Formula & Symmetry & System & Theory & Remark & Result & experimental value \\
\hline
tetragonal Ga4NPAs2 & P-4m2 & - & GFN1-xTB (tight binding) & - & compression modulus 67 GPa & - \\
monoclinic ordered SnSe0.25S0.75 & Cm & Cm order with 40% unlike pairs & GW (G₀W₀@HSE06) & - & calculated band gap 0.7 eV & SnSe0.25S0.75 (alloy, orthorhombic, Pnma): smallest direct gap = 1.2 eV (film, UV-Vis transmission) \\
monoclinic MnHgF2 & C2/m & +1% biaxial strain in the (001) plane & PBEsol+DMFT & - & largest persistent d-electron local moment in the paramagnet 4.924 μ_B; largest instantaneous d-electron local moment 4.932 μ_B & - \\
monoclinic Mn3FeNi4 & P2/m & - & PET-OMat-S (machine-learned potential) & - & formation energy per atom 0.0 eV per atom & - \\
orthorhombic In5AlAs4Sb2 & Pmm2 & - & r2SCAN+D3(BJ) & doubtful: the gap is so narrow that the bands may be crossed or inverted & calculated E_g (direct) 0.136 eV & - \\
tetragonal Na2ZnF4 & I4/mmm & - & BLYP & - & conduction-band effective mass 0.53 m₀ & - \\
tetragonal CaIn2O4 & I4/mmm & - & DSH & - & calculated E_g (direct) 3.025 eV & CaIn2O4 (Pnma): band gap = 3.2 eV (powder, approximate, RuO2-loaded photocatalyst) \\
cubic NiSeTe & P213 & - & PBEsol & - & formation energy per atom -0.3 eV per atom & - \\
orthorhombic MnFePtPd & Imm2 & on the lattice of MnFePtNi & PBEsol & - & calculated band gap 0.0 eV & - \\
orthorhombic SnBr2 & Pnma & -1.5% uniaxial strain along [001] & GW (G₀W₀@r2SCAN) & - & calculated E_g (direct) 3.622 eV & unstrained SnBr2 (Pnma): band gap = 3.4 eV \\
rhombohedral Hf2V3Co & R-3m & at 15 GPa & LDA & - & calculated band gap 0.0 eV & - \\
rhombohedral Hf3NbC2N2 & R3m & on the lattice of Ti3NbC2N2 & HSE06 & - & average DOS within approximately ±0.2 eV of the Fermi level 0.220 states/eV per atom & - \\
In5Ga3As5Sb3 & R3m & +2.4% biaxial strain in the (0001) plane & PBEsol & - & calculated band gap 0.0 eV & - \\
tetragonal ordered W0.75Mo0.25O3 & I4mm & -2.4% uniaxial strain along [100] & HSE06 & - & onset energy of strong light absorption (abs. coeff. 10/μm) 2.814 eV; R at 589 nm 17.16 %; real part of the complex refractive index at 589 nm 2.414; real part of the complex refractive index at 193 nm 2.102; extinction coefficient κ (λ = 193 nm) 1.431 & - \\
orthorhombic Y2Ga3 & Cmcm & - & PBEsol & - & lowest Γ-point phonon frequency excluding acoustic modes (imaginary reported as negative) 52.79 cm-1 & - \\
monoclinic Li3Au8 & C2/m & - & MS-PBEl & - & average DOS within approximately ±0.4 eV of the Fermi level 0.259 states/eV per atom & - \\
Sr2NiO2Br2 & I4/mmm & spins alternating (001) planes & rev-vdW-DF2 & - & calculated band gap 0.0 eV & - \\
Pb3Se4 & Pbam & - & r²SCAN & - & formation energy per atom -0.4 eV per atom & - \\
orthorhombic TaSbO5 & Pmc21 & - & PBEsol & - & Debye temperature derived from elastic moduli 423.6 K & - \\
monoclinic Ta2CrWN2 & P21/m & - & PBEsol & - & volume 12 Å³/atom & - \\
TaMoSi2C4 & P3m1 & P3m1 order with 20% unlike pairs & r²SCAN & - & average DOS within approximately ±0.4 eV of the Fermi level 0.375 states/eV per atom & - \\
trigonal NaLi2AcP2 & P-3m1 & +0.8% uniaxial strain along [0001] & PBEsol & - & volume 20 Å³/atom & - \\
orthorhombic TiNi2Si6 & Immm & - & r²SCAN & - & unit cell dimension a 3.648 Å; lattice constant b 6.505 Å; c-axis lattice parameter 10.65 Å; density 4.388 g/cm^3; average nearest-neighbour interatomic distance 2.379 Å; smallest first-neighbour distance of silicon 2.326 Å & - \\
tetragonal Sc2O & I41/amd & - & r²SCAN & - & unit cell dimension a 4.382 Å; c-axis lattice parameter 9.768 Å; density 3.751 g/cm^3; average nearest-neighbour interatomic distance 2.197 Å & - \\
monoclinic Al2Ti2O7 & C2/c & - & SevenNet-l3i5 (machine-learned potential) & doubtful: it relaxed to a cell whose proportions differ from the given one's by over 8% & lowest Γ-point phonon frequency excluding acoustic modes (imaginary reported as negative) 63.29 cm-1 & - \\
orthorhombic ordered Hf0.5Zr0.5Ag2 & Immm & - & vdW-DF3-opt1 & - & average DOS within approximately ±0.2 eV of the Fermi level 0.664 states/eV per atom & - \\
Nb4W5Co & P4/mmm & - & PBEsol & - & magnetic moment 0.1 μ_B/atom & - \\
tetragonal Ti2MnCdC & P4/mmm & - & PBEsol & - & c33 395.0 GPa; c44 91.00 GPa; highest zone-center phonon frequency of the computed cell 807.5 cm-1; ν_H 0.283; longitudinal wave speed c_L in a polycrystal 6.691 km s⁻¹; polycrystalline transverse sound velocity 3.678 km s⁻¹ & - \\
orthorhombic TaMnIr2 & Pmmm & at 6 GPa & r²SCAN & not the ground state & calculated band gap 0.0 eV & - \\
hexagonal ordered Sr0.5Ca0.5Pt3Ga2 & P6/mmm & - & PBEsol & - & formation energy per atom -0.9 eV per atom & - \\
tetragonal BaCuPS4 & I-4 & - & HSE06 & - & formation energy per atom -0.9 eV per atom & - \\
orthorhombic CoIrPt4 & Cmmm & - & LAK & doubtful & formation energy per atom -0.1 eV per atom & - \\